Compound & Space group & Case & Theory & Remark & Result & measured \\
\hline
MoGa4 & Immm & at 2 GPa & PET-OMat-S (machine-learned potential) & - & atomic volume 17 Å^3/atom & - \\
Ti4VCN4 & Immm & -1% biaxial strain in the (001) plane & LAK & - & electronic density of states near the Fermi level (within about 0.2 eV) 0.436 states/eV per atom & - \\
Ag1 Mn1 Pt1 Sn1 & F-43m & lattice fixed to that of MnPtAgGe & PW91 & - & magnetic moment per atom 1.0 μB per atom & - \\
Co2 Pr1 Sn9 & P6/mmm & - & PBE & - & enthalpy of formation 0.1 eV per atom & - \\
silicon dioxide & C2 & - & PBEsol & - & a-axis lattice constant 7.656 Å; unit-cell parameter b 12.04 Å; lattice parameter c 4.951 Å; D$_{calc}$ 1.914 g/cm3; average nearest-neighbor distance 1.631 Å; β angle of the conventional unit cell 113.9 degrees & SiO2 (amorphous, fused quartz glass): density 2.2 g/cm³ (293 K) \\
C3 Ge3 Hf1 Si5 & P3m1 & - & PBE & - & atomic volume 15 Å^3/atom & - \\
Fe1 O6 Ru1 Sr2 & P4/mmm & - & PBE & doubtful & spin polarization near E$_F$ 23.87 % & - \\
In1 K1 S2 & R-3m & - & PBE & - & electron band mass 0.21 mₑ & - \\
Hf1 O8 Ti2 Zr1 & Amm2 & - & r2SCAN & doubtful & harmonic mean of the directional hole effective masses 1.211 mₑ & - \\
Mo1 O5 Zr1 & Pm & +1% equibiaxial strain in (010) & MACE-MPA-0 (machine-learned potential) & - & E(ε) − E(0) 2.397 meV/atom; mean in-plane stress σ$_∥$ (positive = tensile) 2.522 GPa & - \\
Co1 Rh1 & R-3m & - & PBEsol & doubtful & electronic density of states near the Fermi level (within about 0.2 eV) 1.530 states/eV per atom & - \\
In6 O12 Te1 & R-3 & - & CHGNet 0.3.0 (machine-learned potential) & - & atomic volume 13 Å^3/atom & - \\
CsCl-type RuGa & - & - & r2SCAN & - & K$_0$ 226 GPa & - \\
S4 Sn1 Zr1 & P-4m2 & under an applied pressure of 4 GPa & PBEsol & - & a-axis lattice constant 4.301 Å; lattice parameter c 6.514 Å; D$_{calc}$ 4.661 g/cm3; average nearest-neighbor distance 2.490 Å; minimum distance from Sn to its nearest neighbors 2.519 Å; maximum first-shell Sn–neighbour separation r$_{max}$ 2.519 Å & - \\
Au1 In4 & C2/m & ε_[010] = -1.6%, uniaxial & PBEsol & - & atomic volume 24 Å^3/atom & - \\
Ti3CoPd2Ge3 & Amm2 & +2.25% shear strain between [010] and [001] & optB86b-vdW & - & electronic density of states near the Fermi level (within about 0.2 eV) 0.789 states/eV per atom & - \\
S1 Se1 Te2 Zn4 & Pm & - & PBE+D3 & - & calculated E$_g$ 0.4 eV & - \\
Ni3 Pb2 S2 & R-3m & - & PBEsol & - & atomic volume 17 Å^3/atom & volume 17.51 Å³/atom (diffraction) \\
Fe1 Mn2 Ni3 & Pmmm & ε_[100] = -1%, uniaxial & MEAM (force field) & - & atomic volume 12 Å^3/atom & - \\
Al1 In1 N2 & P3m1 & - & r2SCAN & - & K$_0$ 168 GPa & - \\
RuO4 & P-43n & +2.4% biaxial strain in the (111) plane & r2SCAN+D3(BJ) & - & E(ε) − E(0) 0.764 meV/atom; mean in-plane stress σ$_∥$ (positive = tensile) 0.653 GPa & - \\
Mg1 Te3 & P-42$_1$m & - & PET-OMat-S (machine-learned potential) & without LO-TO splitting & highest phonon wavenumber at q = 0 (without LO–TO splitting) 224 cm⁻¹ & - \\
Al1 B1 N3 Sc1 & Cmcm & - & rev-vdW-DF2 & - & atomic volume 10 Å^3/atom & - \\
Co3 Fe1 Mn1 Ni3 & P4mm & +2.25% equibiaxial strain in (001) & MEAM (force field) & - & E(ε) − E(0) 8.347 meV/atom; mean in-plane stress σ$_∥$ (positive = tensile) 5.106 GPa & - \\
CdZnO2 & P3m1 & - & AM05 & - & softest optical mode frequency at q = 0 (negative if unstable) 69.05 cm⁻¹ & - \\
C5 Ta1 Ti4 & I4/mmm & -0.8% equibiaxial strain in (100) & PBE & - & electronic density of states near the Fermi level (within about 0.2 eV) 0.224 states/eV per atom; E(ε) − E(0) 2.462 meV/atom; mean in-plane stress σ$_∥$ (positive = tensile) -4.774 GPa & - \\
Al1 Br2 P2 Sb1 & P2/m & under an applied pressure of 2 GPa & LAK & - & electronic density of states near the Fermi level (within about 0.2 eV) 0.193 states/eV per atom & - \\
Ba2FeTeO6 & P4/mmm & P4/mmm order with 33% unlike pairs & PBEsol & - & D$_{calc}$ 6.749 g/cm3; average nearest-neighbor distance 2.178 Å & - \\
As4 F4 Ge3 Zn3 & Imm2 & - & PBE & - & electronic density of states near the Fermi level (within about 0.4 eV) 0.134 states/eV per atom & - \\
Ag1 Cl6 Cs2 Y1 & Fm-3m & - & PBEsol & - & harmonic mean of the directional hole effective masses 0.837 mₑ & - \\
Hf1 S2 Se2 Sn1 & - & atomically thin sheet, +2% in-plane uniaxial strain perpendicular to the shortest lattice vector & RPBE & doubtful & E$_{vac}$ − E$_F$ 6.0 eV & - \\
Al1 La2 O6 Sc1 & R-3 & - & PBE0 & - & calculated direct gap E$_g$,dir 6.907 eV & - \\